We ran PBE+D3(BJ) on In2SbBi [P4mm] (+0.75% [100] uniaxial strain) and found that its electronic density of states near the Fermi level (within about 0.2 eV) is 0.274 states/eV per atom, its average Fermi velocity is 6.476 10⁵ m/s, its energy relative to the unstrained structure is 0.241 meV/atom and its uniaxial stress σ (positive in tension) is 0.404 GPa.
When NbTa5 [Cmmm] is calculated with DFT-PBEsol, the electronic density of states near the Fermi level (within about 0.2 eV) is 1.303 states/eV per atom.
When hcp Nb [P63/mmc] is calculated with optB88-vdW, the electronic density of states near the Fermi level (within about 0.2 eV) is 1.416 states/eV per atom and the average Fermi velocity is 4.809 10⁵ m/s.
We ran DFT-r2SCAN on HfWMo2N4 [C2/m] (+3% biaxial strain in the (001) plane, other dimensions held) and found that its electronic density of states near the Fermi level (within about 0.2 eV) is 0.349 states/eV per atom, its energy relative to the unstrained structure is 46.40 meV/atom and its average in-plane stress (σxx + σyy)/2 (tensile > 0) is 22.23 GPa.
Experiment gives unstrained FeB (Pnma) an ordered moment of 1.1 μB (for Fe, 4 K, magnetisation). We ran DFT-PBEsol on FeB (iron monoboride) [Pnma] (-2.4% [010] uniaxial strain) and found that its electronic density of states near the Fermi level (within about 0.2 eV) is 0.753 states/eV per atom, its electron spin polarization in an energy window around EF is -75.52 %, its largest atomic spin magnetic moment is 1.186 μ_B, its energy relative to the unstrained structure is 3.578 meV/atom and its uniaxial stress σ (positive in tension) is -6.312 GPa.
We ran PBE+rVV10L+U on YVO2Se2 [P-4m2] (remark: doubtful: it relaxed to a cell whose proportions differ from the given one's by over 8%) and found that its electronic density of states near the Fermi level (within about 0.2 eV) is 0.672 states/eV per atom.
When Nb4CN3 [Pmmm] is calculated with LAK, the electronic density of states near the Fermi level (within about 0.2 eV) is 0.457 states/eV per atom.
When Si2CGe [Cm] ([010], [001] shear strain component = +2.4%) is calculated with DFT (LDA), the electronic density of states near the Fermi level (within about 0.2 eV) is 0.130 states/eV per atom.